Computed values

[DFT (PBE)] BiSbAs2O10 (P-1), biaxially strained by +2% in the (100) plane: unit-cell parameter a = 5.521 Å, lattice parameter b = 5.881 Å, cell length c = 7.547 Å, volumetric mass density = 4.969 g cm⁻³, ⟨dNN⟩ = 1.809 Å, shortest Bi nearest-neighbour distance = 2.102 Å
[DFT (PBEsol)] Al4HfZrC5 (R3m): unit-cell parameter a = 3.321 Å, cell length c = 40.75 Å, volumetric mass density = 5.602 g cm⁻³, ⟨dNN⟩ = 2.080 Å
[PET-MAD-S 1.6 (machine-learned potential)] ordered In0.5Ga0.5Sb (Cm): lowest zone-center optical phonon frequency (negative if imaginary) = 38.85 1/cm
[DFT (PBEsol)] WSeTe, atomically thin sheet, +1.2% in-plane biaxial strain (remark: without LO-TO splitting): ω_max(Γ) = 280 1/cm
[DFT (PBEsol)] ReMoO6 (P6/mmm), biaxially strained by +1% in the (10-10) plane: cell length c = 7.641 Å, volumetric mass density = 5.224 g cm⁻³, ⟨dNN⟩ = 1.890 Å, shortest Re nearest-neighbour distance = 1.882 Å, maximum distance from Re to its first-shell neighbors = 1.908 Å, strain perpendicular to the (10-10) plane = -0.330 %
[MACE-MPA-0+D3(BJ) (machine-learned potential)] 1T-SnSe2, biaxially strained by +2% in the (0001) plane (remark: without LO-TO splitting): ω_max(Γ) = 204 1/cm
[EAM (force field)] W (Im-3m), -1% biaxial strain in the (110) plane: E_strained − E_unstrained = 5.762 meV atom⁻¹, mean in-plane stress σ∥ (positive = tensile) = -6.109 GPa
[DFT (PBE)] ordered CdS0.75Se0.25 (Cm): mean atomic volume = 27.0 Å³ per atom
[DFT (PBE)] Sr2RhO2S2 (Imm2): formation energy from the elements = -1.47 eV atom⁻¹
[PET-MAD-S 1.6 (machine-learned potential)] CdSnF6 (R-3), +4.5% biaxial strain in the (0001) plane (remark: doubtful: it relaxed to a cell whose proportions differ from the given one's by over 8%): E_strained − E_unstrained = 2.781 meV atom⁻¹, mean in-plane stress σ∥ (positive = tensile) = 0.542 GPa
[GFN1-xTB (tight binding)] PbSi5C6 (P3m1): electron effective mass m* = 0.71 mₑ
[DFT (PBE)] Hf2NbSiO8 (Cmm2): formation energy from the elements = -2.96 eV atom⁻¹
[HSE06@PBE] Cd6SeSTe4 (P3): calculated energy band gap = 1.09 eV
[HSE06@PBE] ordered ZnSe0.5Te0.5 (P3m1), biaxially strained by -0.75% in the (11-20) plane: calculated energy band gap = 1.21 eV [measured: unstrained ZnSe0.5Te0.5 (alloy, F-43m): band gap = 2.3 eV]
[PBE0@PBE] ordered AlSe0.75S0.25 (Pm): calculated energy band gap = 2.53 eV
[PET-OMAD-S (machine-learned potential)] pseudobrookite MgTi2O5, biaxially strained by -2% in the (100) plane: E_strained − E_unstrained = 7.790 meV atom⁻¹, mean in-plane stress σ∥ (positive = tensile) = -5.562 GPa
[DFT (PBEsol)] HgBeS2 (P3m1): volumetric mass density = 5.918 g cm⁻³, ⟨dNN⟩ = 2.194 Å, unit-cell parameter a = 3.714 Å, cell length c = 6.429 Å, average distance from the Be site to its 4 nearest neighbors = 2.185 Å
[DFT (PBEsol)] CrMoCN (P-6m2), at 2 GPa: density of states N(E) averaged over approximately EF ± 0.2 eV = 0.369 states/eV per atom
[DFT (PBEsol)] AgAl (P-6m2): mean atomic volume = 16.3 Å³ per atom [measured: AgAl (R-3m): volume = 17.18 Å³/atom (diffraction)]
[DFT (PBEsol)] Ti2Ni (Fd-3m), -1.2% uniaxial strain along [001]: density of states N(E) averaged over approximately EF ± 0.4 eV = 1.461 states/eV per atom, E_strained − E_unstrained = 0.808 meV atom⁻¹, uniaxial stress σ (positive in tension) = -1.335 GPa
[DFT (PBE)] LiNbO3-type MgSiO3, ε_[0001] = +1.5%, uniaxial: E_strained − E_unstrained = 1.805 meV atom⁻¹, uniaxial stress σ (positive in tension) = 4.857 GPa
[DFT-LDA] Y2Sc3InSb6 (Cm): density of states N(E) averaged over approximately EF ± 0.4 eV = 0.390 states/eV per atom
[DFT (PBEsol)] FePt2Ni (Pmmm), ε_[001] = -1.2%, uniaxial: density of states N(E) averaged over approximately EF ± 0.2 eV = 1.088 states/eV per atom, average Fermi velocity = 3.126 10⁵ m/s, near-EF spin polarization = -27.33 %, highest spin moment of any atom = 2.916 μB, E_strained − E_unstrained = 1.915 meV atom⁻¹, uniaxial stress σ (positive in tension) = -3.874 GPa
[DFT (PBE)] Nb2Ni3Ga (P6_3/mmc): net magnetization = 0.00 μB/atom
[DFT-LDA] K3CoF6 (Fm-3m): density of states N(E) averaged over approximately EF ± 0.2 eV = 0.752 states/eV per atom, near-EF spin polarization = -100 %, highest spin moment of any atom = 3.146 μB
[PBE+D3(BJ)] ReMoS2Se2 (P3m1): formation energy from the elements = -0.54 eV atom⁻¹
[DFT (PBE)] Be5Zn (P6/mmm) (remark: without LO-TO splitting): ω_max(Γ) = 845 1/cm
[DFT (PBE)] Pb2SnNbO6 (P4/mmm): volumetric mass density = 8.426 g cm⁻³, ⟨dNN⟩ = 2.204 Å, unit-cell parameter a = 5.871 Å, cell length c = 4.128 Å, average distance from the Nb site to its 6 nearest neighbors = 2.020 Å
[DFT (PBE)] CoAgGa (P3m1), spins alternating (10-10) planes: net magnetization = 0.00 μB/atom
[DFT (PBE)] Sc2AlN3 (C2/c): mean atomic volume = 10.6 Å³ per atom
[MS2] alpha-Sn (Fd-3m): mean atomic volume = 34.6 Å³ per atom [measured: volume = 34.19 Å³/atom (diffraction)]
[r2SCAN meta-GGA] Ta2Nb2AsBi3 (C2): density of states N(E) averaged over approximately EF ± 0.2 eV = 0.257 states/eV per atom